Simulation summary

Formula, Symmetry, System, Theory, Remark, max. atomic spin moment m_s [Bohr magnetons], experimental value
TiCl2, Fm-3m, -, DFT-PBEsol, -, 1.549, -
PdTi, P4/mmm, on the lattice of PdCd, AM05, doubtful, 0.000, -
NbFe2Al, Fm-3m, constrained to the NbRu2Al lattice, DFT-PBEsol, -, 0.000, -
HfNiGe, F-43m, constrained to the HfNiSn lattice, vdW-DF-cx, -, 0.000, -
ScNiSb, F-43m, constrained to the ScPdSb lattice, LDA (VWN), -, 0.000, -
HfVN2, R3m, -, DFT (r2SCAN), "doubtful: differences from other cells or methods may come from unequal k-meshes, smearings or other settings", 1.158, -
cubic VFeSb, -, constrained to the NbFeSb lattice, DFT (r2SCAN), doubtful, 2.077, -
ScNiBi, F-43m, on the lattice of YNiBi, DFT (LDA), -, 0.000, -
KVF3, Pm-3m, constrained to the KMgF3 lattice, DFT (r2SCAN), -, 2.683, -
TiF2, Fm-3m, -, DFT-PBEsol, -, 1.421, -
TiBr2, Fm-3m, -, r2SCAN+rVV10, -, 1.718, -
LuNiSb, F-43m, constrained to the ScNiSb lattice, DFT-PBEsol, -, 0.000, -
ZrCoSb, F-43m, constrained to the TiCoSb lattice, DFT (LDA), -, 0.000, -
V3Co, Pm-3n, constrained to the V3Ir lattice, DFT (r2SCAN), -, 0.749, -
CsVBr3, P6_3/mmc, constrained to the CsCdBr3 lattice, DFT (LDA), -, 3.100, "unstrained CsVBr3 (P63/mmc): ordered moment = 1.87 μB (for V, neutron diffraction)"
CoNi3Al4, Im-3m, -, DFT-PBE, doubtful, 0.592, -
Ti2Mg, P6_3/mmc, constrained to the Ti2Ga lattice, DFT (LDA), doubtful, 0.000, -
L12 Ni3Ge, Pm-3m, constrained to the Ni3Si lattice, DFT (r2SCAN), -, 0.000, -